Computed values

[PBEsol] hexagonal La2O3 [P-3m1]: a = 3.905 Å, cell length c = 6.036 Å, crystallographic density Dx = 6.789 g/cm3, mean NN distance = 2.418 Å; vs measured: a = 3.939, c = 6.128 Å (A-type), density 6.51 g/cm³ (approximate)
[PBE] hexagonal MgB2: electronic DOS in a window of about ±0.2 eV centered on the Fermi energy = 0.235 states/eV per atom, ⟨vF⟩ = 8.340 10⁵ m/s, free-carrier plasma energy averaged over all directions = 7.027 eV, intraband plasma energy for polarisation parallel to the basal plane = 7.141 eV, free-carrier plasma energy in the c direction = 6.795 eV, orientation-averaged ρλ product = 9.117 10⁻¹⁶ Ω m²; vs measured: plasma energy 6.3 eV (roughly, along c, from the spectral weight below 1.7 eV, at room temperature, by ellipsometry and reflectivity, on a single crystal), plasma energy 6.3 eV (in the basal plane, 295 K, ellipsometry and reflectivity)
[GFN1-xTB (tight binding)] Al2PAs [P-4m2]: atomic volume = 21.4 Å³ per atom
[PBE] BN [P63/mmc]: E − EZB = 1767 meV atom⁻¹
[GFN1-xTB (tight binding)] zincblende GaAs [F-43m]: atomic volume = 24.1 Å³ per atom; vs measured: volume 22.59 Å³/atom (diffraction)
[WC] CsCl-type LaZn: electronic DOS in a window of about ±0.2 eV centered on the Fermi energy = 1.006 states/eV per atom, ⟨vF⟩ = 4.301 10⁵ m/s
[PBEsol] inverse perovskite K3AuO: Hill shear modulus = 12.66 GPa, polycrystalline Young's modulus (Hill) = 31.73 GPa, second-order elastic constant C11 = 46.78 GPa, second-order elastic constant C12 = 8.67 GPa, second-order elastic constant C44 = 9.58 GPa
[r²SCAN+rVV10] wurtzite BP, pressurized to 6 GPa: atomic volume = 11.2 Å³ per atom; vs measured: BP (F-43m) at ambient pressure: volume 11.77 Å³/atom (diffraction)